{"formula": "CsIrTe2", "sg": "P-3m1", "xc": "AK13", "calculated VBM–CBM gap [eV]": 1.55}
{"formula": "CsRbPb2STe2", "sg": "Cm", "case": "+3.6% shear, axes [001] and [010]", "xc": "PBEsol", "strain energy per atom [meV per atom]": 0.956, "shear stress τ [GPa]": 0.192}
{"formula": "Pt6ZnGa", "sg": "Cmmm", "xc": "PET-OMat-S (machine-learned potential)", "θD from elastic constants [K]": 157.7}
{"formula": "Cu5Si (pentacopper silicide)", "sg": "P-62m", "xc": "r2SCAN", "V/N [Å^3/atom]": 11.5}
{"formula": "ordered SrMgZnSi1.5Ge0.5", "sg": "C2", "xc": "PBEsol", "remark": "without LO-TO splitting", "highest Γ-point phonon frequency [cm-1]": 387}
{"formula": "AgGaCl3Br", "sg": "P1", "case": "under uniaxial strain of +2% in the [100] direction", "xc": "HSE06", "a [Å]": 6.274, "c lattice constant [Å]": 6.704, "density ρ [g/cm^3]": 2.960, "mean nearest-neighbor separation [Å]": 2.293, "minimum first-shell distance around Cl [Å]": 2.193, "d_max from Cl to its first coordination shell [Å]": 2.196}
{"formula": "L12 Pt3Cu", "sg": "Pm-3m", "xc": "r2SCAN", "a [Å]": 3.863, "density ρ [g/cm^3]": 18.68, "mean nearest-neighbor separation [Å]": 2.732, "mean bond length at the Pt site for 12-fold coordination [Å]": 2.732}
{"formula": "NaCaLuH6", "sg": "P-6", "case": "ε_biax = -1% in the (0001) plane", "xc": "r2SCAN", "static εr": 11.3}
{"formula": "ZrGaInAl", "sg": "Pmmm", "xc": "LDA", "electronic density of states near the Fermi level (within about 0.2 eV) [states/eV per atom]": 0.393, "avg. Fermi velocity vF [10⁵ m/s]": 6.569}
{"formula": "Mg2AgZn2Hg", "sg": "C2/m", "case": "+2.25% biaxial strain in the (001) plane, other dimensions held", "xc": "PBEsol", "mean nearest-neighbor separation [Å]": 2.825, "minimum first-shell distance around Mg [Å]": 3.122, "d_max from Mg to its first coordination shell [Å]": 3.354}
{"formula": "RuAl5", "sg": "Pmmm", "xc": "PBEsol", "V/N [Å^3/atom]": 14.9}
{"formula": "HgMg3Se3Te", "sg": "P3m1", "case": "+1.2% biaxial strain in the (11-20) plane", "xc": "B3LYP+SOC", "calculated lowest direct bandgap [eV]": 1.117, "strain energy per atom [meV per atom]": 1.808, "average in-plane normal stress (+ tensile, − compressive) [GPa]": 0.823}
{"formula": "Cs2NaRhCl6", "sg": "Fm-3m", "xc": "LDA", "V/N [Å^3/atom]": 24.7}
{"formula": "GeAsSe", "sg": "Pnna", "case": "ε_biax = +3% in the (001) plane", "xc": "r2SCAN+D3(BJ)", "minimum optical phonon frequency ω_min at the Γ point (imaginary modes negative) [cm-1]": 27.02}
{"formula": "Li2HgSiS3Se", "sg": "Cm", "xc": "r2SCAN", "remark": "without LO-TO splitting", "highest Γ-point phonon frequency [cm-1]": 522}
{"formula": "Mg2La2Pd", "sg": "I4/mmm", "xc": "HSE06", "remark": "without LO-TO splitting", "highest Γ-point phonon frequency [cm-1]": 211}
{"formula": "Ge3Se4O2", "sg": "P1", "case": "+2.4% biaxial strain in (010), no Poisson relaxation", "xc": "DD-r2SCANH", "calculated VBM–CBM gap [eV]": 2.44}
{"formula": "A15 V3Sn", "case": "under uniaxial strain of -1% in the [110] direction", "xc": "r2SCAN", "electronic density of states near the Fermi level (within about 0.2 eV) [states/eV per atom]": 1.412, "strain energy per atom [meV per atom]": 0.426, "stress along the uniaxial loading direction (positive for tension) [GPa]": -0.592}
{"formula": "Ga3Al2Bi3Sb2", "sg": "C2", "case": "ε_biax = +1.6% in the (001) plane", "xc": "r2SCAN", "strain energy per atom [meV per atom]": 4.080, "average in-plane normal stress (+ tensile, − compressive) [GPa]": 1.337}
{"formula": "CdGa2S4 (cadmium thiogallate)", "sg": "P-42m", "xc": "HSE06", "remark": "without LO-TO splitting", "highest Γ-point phonon frequency [cm-1]": 353, "measured": "CdGa2S4 (I-4): highest zone-centre phonon 367 cm⁻¹ (infrared reflectivity)"}
{"formula": "defect chalcopyrite CdAl2Te4", "xc": "HSE06", "calculated VBM–CBM gap [eV]": 2.53}
{"formula": "wolframite-type scandium tantalate", "case": "under uniaxial strain of -3% in the [010] direction", "xc": "LDA", "strain energy per atom [meV per atom]": 5.604, "stress along the uniaxial loading direction (positive for tension) [GPa]": -4.917}
{"formula": "BaCu2Ni", "sg": "R3m", "xc": "PET-OMat-S (machine-learned potential)", "bulk modulus B0 [GPa]": 54}
{"formula": "2H-tungsten disulfide", "case": "ε_biax = +1.5% in the (0001) plane", "xc": "r2SCAN+D3(BJ)", "V/N [Å^3/atom]": 18.4, "measured": "unstrained WS2 (P63/mmc): volume 17.68 Å³/atom (diffraction)"}
{"formula": "LaCuTe2", "sg": "Pmma", "xc": "PBEsol", "calculated VBM–CBM gap [eV]": 0.00}
{"formula": "GaBAsSb", "sg": "Pmm2", "xc": "OFR2", "formation enthalpy [eV per atom]": 0.10}
{"formula": "Ba2MgF6", "sg": "I4/mmm", "xc": "PET-MAD-S 1.6+D3(BJ) (machine-learned potential)", "minimum optical phonon frequency ω_min at the Γ point (imaginary modes negative) [cm-1]": 84.34}
{"formula": "Ta2V3Al", "sg": "R-3m", "xc": "BEEF-vdW", "electronic density of states near the Fermi level (within about 0.4 eV) [states/eV per atom]": 1.122}
{"formula": "CaAgPtGe2", "sg": "I-4m2", "xc": "BLYP", "electronic density of states near the Fermi level (within about 0.2 eV) [states/eV per atom]": 0.465}
{"formula": "Nb3Bi", "sg": "Pm-3n", "xc": "PBEsol+DMFT", "max. long-lived d moment (PM state) [μ_B]": 0.007, "maximum instantaneous local moment of a d shell [μ_B]": 1.743, "quasiparticle mass enhancement": 1.113}
{"formula": "Au2ZnSnSeTe3", "sg": "Cm", "xc": "vdW-DF2", "V/N [Å^3/atom]": 34.6}
{"formula": "BiN2F5", "sg": "Immm", "case": "+2.4% shear strain between [010] and [100]", "xc": "GW (G0W0 from HSE06)", "calculated VBM–CBM gap [eV]": 6.97}